zinc-blende BeS, under uniaxial strain of +2% in the [001] direction | HSE06 | computed smallest valence-to-conduction band gap at the same k-point: 6.811 eV
CuPt-ordered Ga0.5Al0.5As | GW (G0W0@PBE) | computed smallest valence-to-conduction band gap at the same k-point: 1.225 eV
ordered CaZn1.5Cd0.5Se2Te [P1] | r²SCAN | computed smallest valence-to-conduction band gap at the same k-point: 1.804 eV
SnCd2O4 [Pbam], under uniaxial strain of +0.75% in the [001] direction | AM05 | computed smallest valence-to-conduction band gap at the same k-point: 0.526 eV
B3N2P [R32] | rev-vdW-DF2 | computed smallest valence-to-conduction band gap at the same k-point: 2.048 eV
MgCdZn2O4 [I-4m2] | PBEsol | computed smallest valence-to-conduction band gap at the same k-point: 2.090 eV
chalcopyrite CdGeAs2 [I-42d] | r²SCAN (remark: doubtful: the gap is so narrow that the bands may be crossed or inverted) | computed smallest valence-to-conduction band gap at the same k-point: 0.105 eV; vs measured: band gap 0.53 eV (0 K)
GaYCO [R-3m], under uniaxial strain of -4.5% in the [1-100] direction | MVS | computed smallest valence-to-conduction band gap at the same k-point: 1.893 eV
Mg2GaBiO6 [R3] | QSGW | computed smallest valence-to-conduction band gap at the same k-point: 4.001 eV
Cd3ZnSe4 [I-42m] | MS-PBEl | computed smallest valence-to-conduction band gap at the same k-point: 0.987 eV
wurtzite AlN | r2SCAN+D3(BJ) | computed smallest valence-to-conduction band gap at the same k-point: 4.963 eV; vs measured: band gap 6.2 eV (adamantine, 300 K)
InBNP [R3m], at 10 GPa | HSE06 | computed smallest valence-to-conduction band gap at the same k-point: 1.100 eV
SrSb2SnO6 [R3], uniaxial strain ∥ [0001]: +4.5%, transverse dimensions constant | GW (G0W0@r2SCAN) | computed smallest valence-to-conduction band gap at the same k-point: 4.944 eV
scheelite NbLaO4, under uniaxial strain of +3% in the [001] direction | GW (G0W0@HSE06) | computed smallest valence-to-conduction band gap at the same k-point: 6.631 eV; vs measured: NbLaO4 (C2/c): optical gap 4.35 eV (from a fit that allows for excitons, at an unstated temperature, by diffuse reflectance, on a powder)
Be2Zn3SSe4 [R3m], at 2 GPa | r2SCAN0 | computed smallest valence-to-conduction band gap at the same k-point: 4.201 eV
Sn3S2Se4 [Cm], +1% (001) biaxial strain | vdW-DF-C09 | computed smallest valence-to-conduction band gap at the same k-point: 0.800 eV
GeBi4Te7 [P-3m1], -0.8% uniaxial strain along [11-20] | r2SCAN+rVV10 | computed smallest valence-to-conduction band gap at the same k-point: 0.791 eV; vs measured: unstrained GeBi4Te7 (layered, alternating Bi2Te3 quintuple and GeBi2Te4 septuple layers, PbBi4Te7 type, P-3m1): band gap 0.17 eV (single crystal, 23 K, ARPES)
ZnRbP [P-6m2] | HSE06 | computed smallest valence-to-conduction band gap at the same k-point: 1.498 eV
Pb5S2Se3 [I4/mmm], -1.5% biaxial strain in the (001) plane | HSE06 | computed smallest valence-to-conduction band gap at the same k-point: 0.648 eV | elastic strain energy: 5.930 meV per atom | average in-plane stress (tensile positive): -2.335 GPa
AlBiO3 [R-3] | LDA (remark: doubtful: it relaxed to a cell whose proportions differ from the given one's by over 8%) | computed smallest valence-to-conduction band gap at the same k-point: 3.192 eV
CdPb3S4 [R-3m] | HSE06 | computed smallest valence-to-conduction band gap at the same k-point: 1.158 eV
Si2Ge3C [Imm2], at 20 GPa | LAK (remark: doubtful: the gap is so narrow that the bands may be crossed or inverted) | computed smallest valence-to-conduction band gap at the same k-point: 0.622 eV
SnCdAg2Se2Te2 [Fmm2] | TASK | computed smallest valence-to-conduction band gap at the same k-point: 0.395 eV
InSc2N3 [Immm], at 5 GPa | HSE06 | computed smallest valence-to-conduction band gap at the same k-point: 2.908 eV